Computed values

tetragonal TmTiGe (P4/nmm) | DFT-r2SCAN | cell volume per atom: 20 Å3/atom
rhombohedral InGaO3 (R-3), (01-15) slab | DFT-r2SCAN | γ_surf: 1.4 J/m^2
tetragonal MgHf2ZrC2N2 (I4/mmm) | DFT-r2SCAN | calculated density: 9.08 g/cc | ΔE vs. competing phases: 74 meV/atom | atomization energy per atom: 6.93 eV per atom | N(EF): 0.05 per eV per atom
monoclinic AgBi2O2(PO4) (P21), (10-1) slab, slab: large | the study of adsorption in HSE06+D4 (starting from r²SCAN+rVV10's structures) | energy of adsorption of CO from the D4-corrected HSE06 hybrid functional: -0.84 eV
SrCe2O4 (Cmcm), (001) surface | DFT-r2SCAN | γ_surf: 0.9 J/m^2
rhombohedral Bi2In7Se12 (R-3m), non-spin-polarized | r²SCAN+rVV10 | calculated density: 5.95 g/cc | atomization energy per atom: 3.22 eV per atom | N(EF): 0.09 per eV per atom
MgZn2In4Al3SnSbN12 (P1) | r²SCAN+rVV10 | net spin moment: 0.0 μB/atom
K2HfO2(O2) (C2/c) | DFT-r2SCAN | compression modulus: 42 GPa
orthorhombic Sr2BeAs2 (Pmmn) | r²SCAN+rVV10 | E_f: -1.1 eV per atom
monoclinic Hf4Pt2In5 (P2/m), (10-1) slab | DFT-r2SCAN | γ_surf: 1.1 J/m^2
cubic Zn31SnTe32 (P-43m) | r²SCAN+rVV10 | net spin moment: 0.0 μB/atom
monoclinic Nd5NSe4 (C2/m), (31-2) slab | DFT-r2SCAN (remark: on (31−2), N next to Nd, H to N) | adsorption energy ΔE_ads of NH3 dissociated into neighboring fragments, calculated with r2SCAN: -0.93 eV
orthorhombic Li5Ti2TaSi3O15 (Cmme) | DFT-HSE06 | calculated bandgap: 5.2 eV
CaPa2CO4 (R-3m) | DFT-r2SCAN | cell volume per atom: 14 Å3/atom
hexagonal Mg2TiO3 (P-6m2) | r²SCANh | E_f: -2.9 eV per atom
orthorhombic Hf2GeTe2 (Pnma), (010) slab | r²SCAN+D4 | work function Φ: 4.8 eV
tetragonal La10Al2N5 (P4/mmm) | DFT-PBEsol | cell volume per atom: 23 Å3/atom
hexagonal Nb2FeAl3 (P63/mmc) | DFT-r2SCAN | calculated density: 5.92 g/cc | ΔE vs. competing phases: -31 meV/atom | atomization energy per atom: 5.12 eV per atom | N(EF): 0.34 per eV per atom
tetragonal MnIr3PtGa3 (I41/amd) | DFT-r2SCAN | E_f: -0.5 eV per atom
rhombohedral ordered Ga0.5Al0.5F3 (R-3), (01-12) slab | DFT-r2SCAN | γ_surf: 1.0 J/m^2
tetragonal NaMg2GaTe4 (I-42m), (102) slab | r²SCAN+rVV10 (remark: perhaps lowered by a distortion) | γ_surf: 0.4 J/m^2
hexagonal Nb6In3C4 (P-6m2) | DFT-r2SCAN | net spin moment: 0.0 μB/atom
hexagonal BaAg2Al3 (P6/mmm) | DFT-r2SCAN | E_f: -0.3 eV per atom
monoclinic SrO (strontium monoxide) (P21/c) | DFT-r2SCAN | elastic shear modulus: 47 GPa | Young's modulus E: 118 GPa [experimental value: SrO (Fm-3m): shear modulus = 58.7 GPa; SrO (cubic, Fm-3m): Young's modulus = 143 GPa (polycrystal, 293 K, isotropic average from single-crystal data)]